r²SCAN gives the Lu₂Al₃C₃N(101̄0) surface in No. 194 an ionization energy of 3.88 eV.
r²SCAN gives InPb in No. 194 a bulk modulus of 43 GPa.
r²SCAN, at 300 K with vibrations predicts that orthorhombic GdAlO₃ has a volume at 300 K with vibrations by r2SCAN of 10.48 Å³ per atom. Measurements on it find a volume of 10.38 Å³/atom (295 K, diffraction).
r²SCAN+rVV10 gives ThBi₂ in No. 129 a spin polarisation of the current, negative for the minority spin of 0.00 %, a root-mean-square Fermi velocity of 8.30 10⁵ m/s, a lowest plasma frequency of any direction of 3.00 eV, a resistivity times mean free path of 23.5 10⁻¹⁶ Ω m², a resistivity times mean free path, along the best axis of 19.2 10⁻¹⁶ Ω m² and a resistivity times mean free path, along the worst axis of 41.9 10⁻¹⁶ Ω m².
r²SCAN gives the (001) surface of Ba2YGaO5 in P21/c a surface energy of 0.93 J/m2.
r²SCANh predicts that NaPrFeAlO₆ in No. 11 (remark: 4f moments left out) has a largest atomic moment of 2.31 μB, a magnetisation of 0.00 T and a lead of parallel spins over the best other order of -31 meV per magnetic atom.
r²SCAN predicts that the Ni₃BeSi₄(112̄0) surface in No. 166 (spin-unpolarized) has a surface energy of 1.56 J/m2.
phonons alone in r²SCAN, at 300 K gives Hf₂TiN₂ in No. 12 a mean free path of electrons at 300 K in r2SCAN of 5.7 nm.